Calculated properties

| Formula | Symmetry | Theory | Remark | Result | experiment |
|---|---|---|---|---|---|
| PaPtZn | P6$_{3}$/mmc, no. 194 | r²SCAN | the magnetic order is undecided | maximum local magnetic moment 0.71 μB; spontaneous magnetization 0.19 T; magnitude of the spin polarisation of the Fermi-level density of states 20 %; E(lowest non-FM order) − E(FM) 4 meV per magnetic atom | - |
| Na$_{2}$SrRu$_{12}$O$_{24}$ | I4/m, no. 87 | r²SCAN | - | maximum local magnetic moment 0.33 μB; spontaneous magnetization 0.09 T; magnitude of the spin polarisation of the Fermi-level density of states 22 % | - |
| Li4CuHgO4 | Pmm2 | r²SCAN | - | maximum local magnetic moment 0.61 μB; spontaneous magnetization 0.00 T; E(lowest non-FM order) − E(FM) -44 meV per magnetic atom | - |
| FeRh$_{2}$Zn | P4/mmm, no. 123 | r²SCAN | - | maximum local magnetic moment 3.43 μB; spontaneous magnetization 1.01 T; magnitude of the spin polarisation of the Fermi-level density of states 12 %; E(lowest non-FM order) − E(FM) 94 meV per magnetic atom | - |
| NaCo2MnO6 | P1 | r²SCAN+U | - | maximum local magnetic moment 2.63 μB; spontaneous magnetization 0.20 T; E(lowest non-FM order) − E(FM) -6 meV per magnetic atom | - |
| cobalt titanium trioxide | R$\bar{3}$, no. 148 | r²SCAN+U | - | maximum local magnetic moment 2.59 μB; spontaneous magnetization 0.00 T; E(lowest non-FM order) − E(FM) -3 meV per magnetic atom | ordered moment 3.08 μB (for Co, at 1.5 K, by neutron diffraction, on a powder) |
| stannite-type copper cobalt tin selenide | - | GGA-PBE | - | maximum local magnetic moment 1.95 μB; spontaneous magnetization 0.00 T; magnitude of the spin polarisation of the Fermi-level density of states 0.0 %; E(lowest non-FM order) − E(FM) -41 meV per magnetic atom | - |
| KNaCrN2 | P-1 | r²SCAN | - | maximum local magnetic moment 1.19 μB; spontaneous magnetization 0.00 T; E(lowest non-FM order) − E(FM) -137 meV per magnetic atom | - |
| LiFe4AlO8 | R3m | r²SCAN | - | maximum local magnetic moment 3.85 μB; spontaneous magnetization 0.82 T; E(lowest non-FM order) − E(FM) -177 meV per magnetic atom | Li(Fe0.8Al0.2)5O8 (alloy): saturation moment per atom 0.0886 μB (absolute saturation, 0 K) |
| NaBaFe$_{2}$O$_{6}$ | P4/mmm, no. 123 | r²SCAN | - | maximum local magnetic moment 2.98 μB; magnitude of the spin polarisation of the Fermi-level density of states 42 %; E(lowest non-FM order) − E(FM) 70.5 meV per magnetic atom | - |
| Ni$_{2}$FeCr$_{3}$O$_{8}$ | R3m, no. 160 | r²SCAN+U | - | maximum local magnetic moment 3.75 μB; spontaneous magnetization 0.32 T; E(lowest non-FM order) − E(FM) -97 meV per magnetic atom | NiFe0.5Cr1.5O4 (alloy): saturation moment per atom 0.057 μB (per formula unit, saturation at 0 K, neutron diffraction) |
| KF$_{2}$ | I4/mcm, no. 140 | PBE0 | - | maximum local magnetic moment 0.48 μB; spontaneous magnetization 0.23 T; E(lowest non-FM order) − E(FM) 0.0 meV per magnetic atom | - |
| Mn9O8Cl2 | C2/m | r²SCAN+U | - | maximum local magnetic moment 4.25 μB; spontaneous magnetization 0.24 T; E(lowest non-FM order) − E(FM) -64 meV per magnetic atom | - |
| YFeO3 | Pnma | r²SCAN+rVV10 | - | maximum local magnetic moment 3.69 μB; spontaneous magnetization 0.00 T; E(lowest non-FM order) − E(FM) -212 meV per magnetic atom | saturation magnetisation 0.0105 T (orthoferrite, single crystal) |
| Na$_{3}$NpO$_{4}$ | Fmmm, no. 69 | GGA-PBE | - | maximum local magnetic moment 1.70 μB; spontaneous magnetization 0.21 T; magnitude of the spin polarisation of the Fermi-level density of states 100 %; E(lowest non-FM order) − E(FM) 1 meV per magnetic atom | - |
| rutile vanadium(IV) oxide | P4$_{2}$/mnm, no. 136 | GGA-PBE | - | maximum local magnetic moment 0.83 μB; spontaneous magnetization 0.39 T; magnitude of the spin polarisation of the Fermi-level density of states 100 %; E(lowest non-FM order) − E(FM) 18 meV per magnetic atom | - |
| NiBr$_{4}$ | P$\bar{3}$m1, no. 164 | r²SCAN+rVV10 | the magnetic order is undecided | maximum local magnetic moment 1.54 μB; spontaneous magnetization 0.18 T; E(lowest non-FM order) − E(FM) 0.0 meV per magnetic atom | - |
| CaMn$_{2}$P$_{2}$ | I4/mmm, no. 139 | r²SCAN | - | maximum local magnetic moment 3.52 μB; spontaneous magnetization 0.00 T; E(lowest non-FM order) − E(FM) -307.8 meV per magnetic atom | CaMn2P2 (P-3m1): ordered moment 4.2 μB (for Mn, give or take 0.5, at a low temperature, by neutron diffraction, on a single crystal) |
| HeFe$_{2}$F$_{6}$ | Fm$\bar{3}$m, no. 225 | r²SCAN+U | - | maximum local magnetic moment 4.08 μB; spontaneous magnetization 0.00 T; E(lowest non-FM order) − E(FM) -174 meV per magnetic atom | - |
| KSrCo$_{2}$O$_{4}$ | I$\bar{4}$, no. 82 | r²SCAN+U | - | maximum local magnetic moment 2.81 μB; spontaneous magnetization 0.10 T; E(lowest non-FM order) − E(FM) -107 meV per magnetic atom | - |
| CmB$_{6}$ | Pm$\bar{3}$m, no. 221 | GGA-PBE | - | maximum local magnetic moment 6.52 μB; spontaneous magnetization 0.00 T; magnitude of the spin polarisation of the Fermi-level density of states 0.0 %; E(lowest non-FM order) − E(FM) -11 meV per magnetic atom | - |
| Li3YMo2O6 | C2/m | r²SCAN+U | - | maximum local magnetic moment 1.72 μB; spontaneous magnetization 0.00 T; E(lowest non-FM order) − E(FM) -80 meV per magnetic atom | - |
| KTlCoWO6 | Imm2 | r²SCAN+U | - | maximum local magnetic moment 2.85 μB; spontaneous magnetization 0.00 T; magnitude of the spin polarisation of the Fermi-level density of states 0.0 %; E(lowest non-FM order) − E(FM) -19.7 meV per magnetic atom | - |
| Ba$_{4}$MnFe$_{3}$O$_{12}$ | Im$\bar{3}$, no. 204 | GGA-PBE | - | maximum local magnetic moment 2.83 μB; spontaneous magnetization 0.42 T; magnitude of the spin polarisation of the Fermi-level density of states 98 %; E(lowest non-FM order) − E(FM) -0.4 meV per magnetic atom | - |